Q: What does GGA-PBEsol give for a neutral Mo-on-As antisite in MoGaAs (Fmm2) (under +0.8% of biaxial strain in the (110) plane, 27-atom cell)?
A: The average DOS within approximately ±0.4 eV of the Fermi level is 0.414 states/eV per atom.

Q: What does GGA-PBE give for Se replacing P (Se_P) (site 2 of 2) in Fe2P (P-62m, #189) (1 in every 9 substituted)?
A: The average DOS within approximately ±0.4 eV of the Fermi level is 0.875 states/eV per atom, the spin polarization P close to the Fermi level is -50.02 %, the net magnetic moment of the simulation cell (spin only) is 25.45 μB and the largest local spin magnetic moment μ_spin is 2.180 μB.

Task: estimate the r²SCAN result for TaNbC2 (P1, #1).
Answer: average DOS within approximately ±0.4 eV of the Fermi level 0.321 states/eV per atom

Task: estimate the r2SCAN+SOC result for a neutral C interstitial in rock-salt HfN (Fm-3m) (32-atom cell).
Answer: average DOS within approximately ±0.4 eV of the Fermi level 0.260 states/eV per atom

Task: estimate the GGA-PBEsol result for Ga substituting for Al (site 2 of 5) in WMoAl10 (P312) (1 in 30).
Answer: average DOS within approximately ±0.4 eV of the Fermi level 0.189 states/eV per atom

Task: estimate the r²SCAN result for Ti2NbN3 (I4/mmm, #139).
Answer: average DOS within approximately ±0.4 eV of the Fermi level 0.429 states/eV per atom

Task: estimate the DFT-LDA result for a neutral Hf vacancy in Hf2AlTiC4 (Pmmm) (32-atom cell).
Answer: average DOS within approximately ±0.4 eV of the Fermi level 0.348 states/eV per atom

Q: What does rVV10 give for Sb replacing Ti (Sb_Ti) (next to 3 S and 3 Se) in Ti4S2Se3Te3 (P3m1, #156) (dopant: Sb, 25%)?
A: The average DOS within approximately ±0.4 eV of the Fermi level is 0.696 states/eV per atom.

Task: estimate the GGA-PBEsol result for Ti replacing Zr (Ti_Zr) in ZrNi4Zn (F-43m, #216) (1 in every 4 substituted).
Answer: average DOS within approximately ±0.4 eV of the Fermi level 0.715 states/eV per atom

Q: What does r²SCAN give for a neutral Sb vacancy (V_Sb) (site 2 of 3) in BiSb3Te6 (Cm, #8) (30-site supercell)?
A: The average DOS within approximately ±0.4 eV of the Fermi level is 0.239 states/eV per atom.

Q: What does r2SCAN+rVV10 give for MnPtPd2Ni4 (P4mm, #99)?
A: The average DOS within approximately ±0.4 eV of the Fermi level is 0.929 states/eV per atom, the spin polarization P close to the Fermi level is -57.91 % and the largest local spin magnetic moment μ_spin is 3.794 μB.

Q: What does r²SCAN give for W replacing Nb (W_Nb) (next to 4 C and 1 N) in Nb2Cr2CN (P4mm, #99) (1 in every 8 substituted)?
A: The average DOS within approximately ±0.4 eV of the Fermi level is 0.412 states/eV per atom.

Task: estimate the GGA-PBEsol result for rock-salt TaC.
Answer: average DOS within approximately ±0.4 eV of the Fermi level 0.309 states/eV per atom

Task: estimate the r²SCAN result for Au (Fm-3m).
Answer: average DOS within approximately ±0.4 eV of the Fermi level 0.303 states/eV per atom

Q: What does GGA-PBEsol give for HfTi3N4 (R-3m, #166)?
A: The average DOS within approximately ±0.4 eV of the Fermi level is 0.383 states/eV per atom.

Task: estimate the PBE+D3(BJ) result for Se substituting for Cl in ZrTiCl6 (P-31m) (5.56% Se) (remark: doubtful).
Answer: average DOS within approximately ±0.4 eV of the Fermi level 0.323 states/eV per atom and spin polarization P close to the Fermi level 26.05 %

Task: estimate the GGA-PBE result for Mo substituting for Nb in NbPb2 (P6222) (16.7% Mo).
Answer: average DOS within approximately ±0.4 eV of the Fermi level 0.653 states/eV per atom

In experiments on MnB2 (P6/mmm), the ordered moment is 2.6 μB (for Mn, by neutron diffraction).
Task: estimate the DFT-LDA result for MnB2 (P6/mmm).
Answer: average DOS within approximately ±0.4 eV of the Fermi level 0.341 states/eV per atom and largest local spin magnetic moment μ_spin 1.995 μB

Task: estimate the GGA-PBEsol result for neutral interstitial O (O_i) in Zr3NbN4 (Cmmm, #65) (32-site supercell).
Answer: average DOS within approximately ±0.4 eV of the Fermi level 0.336 states/eV per atom

Q: What does GGA-PBEsol give for Cu replacing Ni (Cu_Ni) (site 6 of 6) in Ti2TaNi6Pt3 (Pmm2, #25) (dopant: Cu, 16.7%)?
A: The average DOS within approximately ±0.4 eV of the Fermi level is 0.792 states/eV per atom.

Task: estimate the GGA-PBE result for L10 PdAu (remark: doubtful).
Answer: average DOS within approximately ±0.4 eV of the Fermi level 0.742 states/eV per atom

Q: What does r2SCAN+rVV10 give for Sn2GeC (P-4m2)?
A: The average DOS within approximately ±0.4 eV of the Fermi level is 0.167 states/eV per atom.

Q: What does GGA-PBE give for a substitutional Ga dopant (Ga_In) in body-centered tetragonal In (dopant: Ga, 12.5%) (remark: doubtful: the k-mesh, or the interpolation on it, may be too coarse)?
A: The average DOS within approximately ±0.4 eV of the Fermi level is 0.498 states/eV per atom.

Q: What does GGA-PBEsol give for As replacing Ge (As_Ge) in Si4GeC3 (P-43m, #215) (1 in every 4 substituted)?
A: The average DOS within approximately ±0.4 eV of the Fermi level is 0.050 states/eV per atom.